orthorhombic BaSi<sub>2</sub>, -1% [010] uniaxial strain / DFT (LDA) / calculated smallest direct gap 0.866 eV; vs measured: BaSi2 (Pnma): smallest direct gap = 1.39 eV (film, 500 nm, 295 K, direct absorption edge from photocurrent spectrum)
rhombohedral TeO<sub>3</sub> in #167, -1.6% [0001] uniaxial strain / evGW@r²SCAN / calculated smallest direct gap 4.188 eV
NiAs-type MgTe, under biaxial strain of +1.5% in the (0001) plane, other dimensions fixed / GW (G0W0@r²SCAN) / calculated smallest direct gap 2.936 eV; vs measured: unstrained MgTe (F-43m): band gap = 3.6 eV
orthorhombic Al<sub>3</sub>BP<sub>4</sub> in #38, lattice parameters set to Ga<sub>3</sub>BP<sub>4</sub> values / r²SCAN+D3(BJ) / calculated smallest direct gap 1.291 eV
rhombohedral InGaN<sub>2</sub> in #166, under biaxial strain of +1.6% in the (10-10) plane, other dimensions fixed / r²SCANh / calculated smallest direct gap 1.591 eV; vs measured: In0.5Ga0.5N (alloy, wurtzite, P63mc): band gap = 1.75 eV (film, 295 K, optical absorption)
GaAlAsSb in Pmm2, at 4.5 GPa / DFT-HSE06 / calculated smallest direct gap 1.134 eV
hexagonal LiZnAs in #194 / DFT-HSE06 / calculated smallest direct gap 1.718 eV; vs measured: LiZnAs (F-43m): band gap = 1.5 eV (direct)
AgGa3As2Se2 in P-4m2, +1.2% biaxial strain in the (110) plane / DFT-r2SCAN / calculated smallest direct gap 0.371 eV
triclinic Li<sub>2</sub>InAlSeS<sub>3</sub> in #1 / DFT-HSE06 / calculated smallest direct gap 3.750 eV
tetragonal ThNBr in #129 / M05 / calculated smallest direct gap 5.170 eV
rhombohedral RbIF<sub>6</sub> in #148 / PBEsol+D3(BJ) / calculated smallest direct gap 4.044 eV
rhombohedral B<sub>5</sub>P<sub>2</sub>As<sub>2</sub>Sb in #160 / DFT-PBEsol / calculated smallest direct gap 1.692 eV
ScGa4AlN6 in P3m1 / r²SCAN+rVV10+SOC / calculated smallest direct gap 2.488 eV
trigonal GaB<sub>2</sub>P<sub>3</sub> in #156, under 8 GPa pressure / B3PW91 / calculated smallest direct gap 2.607 eV
rhombohedral FrKI<sub>2</sub> in #166, under biaxial strain of +3% in the (0001) plane, other dimensions fixed / DD-r²SCANH / calculated smallest direct gap 6.096 eV
rhombohedral CdHfO<sub>3</sub> in #148, lattice parameters set to CaHfO<sub>3</sub> values / B1WC / calculated smallest direct gap 4.376 eV